Computed values

Compound; Space group; Case; Theory; Remark; Result; measured
SrHfO₃; Cmcm, #63; -1.5% (001) biaxial strain; DFT (PBEsol); -; "lowest zone-center optical phonon frequency (negative if imaginary) 63.94 1/cm; one-third of the trace of the high-frequency dielectric tensor 4.450; n∞ (orientational average) 2.109"; -
CaAu₂Sn₂; P2₁/m, #11; -; PET-OMat-S (machine-learned potential); -; formation enthalpy -0.50 eV atom⁻¹; -
MgCd; P4/mmm, #123; -; r2SCAN meta-GGA; -; "theoretical density 5.409 g/cc; ⟨dNN⟩ 3.032 Å; cell parameter a 3.273 Å; c 3.918 Å; Mg-site bond length averaged over the 12 nearest neighbours 3.112 Å"; -
MnSe2; P-3m1; on the lattice of MnS2; PBEsol+DMFT; -; "largest local d moment surviving at long times in the paramagnet 3.243 μ_B; largest instantaneous d-shell moment m_inst 3.485 μ_B"; -
VWCN; P3m1, #156; -; DFT (PBEsol); -; "⟨ρλ⟩ (orientational average) 32.81 10⁻¹⁶ Ω m²; product of resistivity and electron mean free path in the ab plane 31.46 10⁻¹⁶ Ω m²; out-of-plane (c-axis) ρλ product 35.88 10⁻¹⁶ Ω m²; Voigt-Reuss-Hill Poisson ratio ν_VRH 0.205; polycrystalline longitudinal sound velocity 7.969 km/s; speed of sound (shear waves, polycrystal) 4.852 km/s"; -
TiCuAl₂; R3m, #160; -; HISS; doubtful; mean Fermi velocity ⟨vF⟩ 4.550 10⁵ m/s; -
B2 RhAl; -; -; r2SCAN meta-GGA; -; "theoretical density 8.169 g/cc; ⟨dNN⟩ 2.579 Å; cell parameter a 2.978 Å; Rh-site bond length averaged over the 4 nearest neighbours 2.579 Å"; density 8.1 g/cm³ (X-ray), a = 2.981 Å (B2)
Ta₂CB; P-6m2, #187; -; MACE-MPA-0 (machine-learned potential); -; formation enthalpy -0.26 eV atom⁻¹; -
NiAuCu₂Sn₈; I4/mmm, #139; -; DFT (PBEsol); -; formation enthalpy -0.09 eV atom⁻¹; -
MgTiIrZn; F-43m; -; rVV10; -; formation enthalpy -0.44 eV atom⁻¹; -
NaBiHf₂O₆; R3, #146; -; MACE-MPA-0 (machine-learned potential); without LO-TO splitting; highest phonon wavenumber at q = 0 (without LO–TO splitting) 756 1/cm; -
InGaN2; P-4m2; -2% biaxial strain in the (100) plane; PET-OMat-S (machine-learned potential); -; "strain energy 10.46 meV atom⁻¹; mean in-plane normal stress in the tension-positive convention -6.195 GPa"; -
MgZnSi₂SbP₃; P1, #1; -; HSE06 hybrid DFT; -; electron band mass 0.29 m₀; -
KLi₂SbS₄; I-42m, #121; -; DFT-LDA; -; "one-third of the trace of the high-frequency dielectric tensor 4.571; n∞ (orientational average) 2.138; optical birefringence (extraordinary minus ordinary) -0.005"; -
Zr₂CrN; P-3m1, #164; -; DFT (PBEsol); -; "speed of sound (shear waves, polycrystal) 3.428 km/s; θD^el 457.6 K"; -
LaFeSb₂; P4/nmm, #129; -; r2SCAN meta-GGA; "not the ground state; doubtful; without LO-TO splitting"; highest phonon wavenumber at q = 0 (without LO–TO splitting) 250 1/cm; -
zinc-blende AlAs; F-43m; +2% biaxial strain in the (111) plane; HSE06 hybrid DFT; -; calculated VBM–CBM gap 2.09 eV; unstrained AlAs (F-43m): band gap 2.16 eV (298 K)
Au2In; I4/mmm; -; HSE06 hybrid DFT; -; "mean density of states in a window of roughly ±0.2 eV centred on EF 0.297 states/eV per atom; mean Fermi velocity ⟨vF⟩ 12.52 10⁵ m/s"; -
Ga₃BN₂P₂; P-4m2, #115; -; DFT (PBEsol); -; "lowest zone-center optical phonon frequency (negative if imaginary) 114.4 1/cm; direction-averaged lattice contribution to the thermal conductivity at room temperature 66.50 W/m·K; phonon thermal conductivity perpendicular to the c-axis at room temperature 77.29 W/m·K; c-axis component of the lattice thermal conductivity tensor at room temperature 44.93 W/m·K; isotropic average of the lattice thermal conductivity tensor at room temperature in the absence of isotopic disorder 72.02 W/m·K"; -
Ga4P2BiSb; P-4m2; -; PET-OMAD-S (machine-learned potential); -; volume per atom 24.6 Å³ per atom; -
AuCuSi; F-43m, #216; -; DFT-LDA; -; formation enthalpy -0.02 eV atom⁻¹; -
PbZnSSe; P3m1, #156; -; r2SCAN meta-GGA; -; electron band mass 0.22 m₀; -
MgAl₂Se₄; I-42m, #121; (001) biaxial strain, ε∥ = +3%, ε⊥ = 0; r2SCAN+D3(BJ); -; "strain energy 14.81 meV atom⁻¹; mean in-plane normal stress in the tension-positive convention 2.985 GPa"; -
Ta₂TiNb₃; R-3m, #166; -; r2SCAN meta-GGA; -; lowest zone-center optical phonon frequency (negative if imaginary) 122.5 1/cm; -
Sn₅Ge₂Si₃; R3m, #160; -; PET-OMAD-S (machine-learned potential); -; volume per atom 27.5 Å³ per atom; -
TiCu; Pmma, #51; -; r2SCAN meta-GGA; doubtful: it relaxed to a cell whose proportions differ from the given one's by over 8%; volume per atom 14.3 Å³ per atom; TiCu (P4/mmm): volume 14.08 Å³/atom (diffraction)
PdRh₂; Immm, #71; -; WC; -; "mean density of states in a window of roughly ±0.2 eV centred on EF 1.785 states/eV per atom; mean Fermi velocity ⟨vF⟩ 3.135 10⁵ m/s"; -
Ta₂WB₆; R-3m, #166; -; RPA@r2SCAN; -; formation enthalpy -0.46 eV atom⁻¹; -
SrLiAs; P63/mmc; -; HISS; -; θD^el 349.5 K; -
Hg₃Zn₂SeTe₄; R3m, #160; -; PET-OMAD-S (machine-learned potential); -; volume per atom 30.8 Å³ per atom; -
YAgZn₂; Fm-3m, #225; -; r2SCAN meta-GGA; -; formation enthalpy -0.30 eV atom⁻¹; -
zinc-blende InP; F-43m; +2.4% uniaxial strain along [110]; r2SCAN meta-GGA; -; "lowest zone-center optical phonon frequency (negative if imaginary) 289.1 1/cm; direction-averaged lattice contribution to the thermal conductivity at room temperature 67.56 W/m·K; isotropic average of the lattice thermal conductivity tensor at room temperature in the absence of isotopic disorder 68.17 W/m·K"; unstrained InP (zincblende, F-43m): thermal conductivity 68 W/(m K) (298 K)